Calculations on cubic Ba2GdWO6 (Fm-3m) with DFT-r2SCAN yield a compression modulus of 150 GPa.
Calculations on Na2CrO4 (Cmcm) with DFT-r2SCAN yield a compression modulus of 45 GPa.
Calculations on trigonal BaAs2O6 (P-31m) with DFT-r2SCAN yield a compression modulus of 120 GPa.
With r2SCAN+rVV10, we obtain for RbMn3CrO8 (P2/m) a compression modulus of 60 GPa.
Measurements on CsPbCl3 (Pnma) find a bulk modulus of 19 GPa (orthorhombic perovskite, 300 K, high-pressure synchrotron powder XRD). With r2SCAN+rVV10, we obtain for orthorhombic cesium lead chloride (Pnma) a compression modulus of 24 GPa.
With DFT-r2SCAN, we obtain for hexagonal MoNiAs (P-62m) a compression modulus of 224 GPa.
Calculations on hexagonal InGa3O3N2 (P6_3mc) with DFT-r2SCAN yield a compression modulus of 191 GPa.
With DFT-r2SCAN, we obtain for hexagonal nickel germanide (NiGe) (P6_3/mmc) a compression modulus of 155 GPa.
With DFT-r2SCAN, we obtain for trigonal LaZn2Sb2 (P-3m1) (NM calculation) a compression modulus of 58 GPa.
With DFT-r2SCAN, we obtain for hexagonal NbVCo2Sn2 (P6_3/mmc) a compression modulus of 150 GPa.
With DFT-r2SCAN, we obtain for orthorhombic thallium cadmium chloride (TlCdCl3) (Pnma) a compression modulus of 25 GPa.
With DFT-r2SCAN, we obtain for grattarolaite (Fe3O3(PO4)) (R3m) a compression modulus of 155 GPa.
With DFT-r2SCAN, we obtain for Sr2V2O7 (C2/m) a compression modulus of 65 GPa.
With DFT-r2SCAN, we obtain for hexagonal BaZnGe (P6_3/mmc) a compression modulus of 46 GPa.
Experimentally, LiBr (Fm-3m) has a bulk modulus of 23.5 GPa (ultrasonic). With DFT-r2SCAN, we obtain for rock salt lithium bromide (Fm-3m) (NM calculation) a compression modulus of 28 GPa.
With DFT-r2SCAN, we obtain for orthorhombic TaVBe (Imma) a compression modulus of 187 GPa.
Calculations on monoclinic GdZrF7 (P2_1) with DFT-r2SCAN yield a compression modulus of 50 GPa.
Calculations on Mn2(SO4)3 (P212121) with r2SCAN+U yield a compression modulus of 40 GPa.
With DFT-r2SCAN, we obtain for tetragonal CaPd2AuBi (P4/nmm) a compression modulus of 83 GPa.
With DFT-r2SCAN, we obtain for LuRh2 Laves phase a compression modulus of 179 GPa.
Calculations on tetragonal ThP2 (I4mm) with DFT-r2SCAN yield a compression modulus of 80 GPa.
With r2SCAN+U, we obtain for tetragonal Ra2TiMoO6 (I4/mmm) a compression modulus of 169 GPa.
Calculations on orthorhombic Ni9Ga (Amm2) with DFT-PBE yield a compression modulus of 190 GPa.
Calculations on Co2AlB (Fm-3m) with DFT-r2SCAN yield a compression modulus of 240 GPa.
With r2SCAN+rVV10, we obtain for cubic BaSrAuBi (F-43m) a compression modulus of 38 GPa.
With DFT-r2SCAN, we obtain for cubic FeNiAl2 (Fm-3m) (NM calculation) a compression modulus of 189 GPa.
With r2SCAN+rVV10, we obtain for trigonal PbAs2O6 (P-31m) a compression modulus of 134 GPa.
With r2SCAN+rVV10, we obtain for hexagonal sodium diselenide (Na2Se2) (P6_3/mmc) a compression modulus of 27 GPa.
Calculations on rhombohedral TiTa2V3 (R-3m) with DFT-PBE yield a compression modulus of 176 GPa.
Calculations on orthorhombic BiAuTe2 (Pnma) with r2SCAN+rVV10 yield a compression modulus of 23 GPa.
With DFT-PBE, we obtain for VMnB (Cmcm) a compression modulus of 250 GPa.
With r2SCAN+rVV10, we obtain for beta-potassium ditelluride a compression modulus of 15 GPa.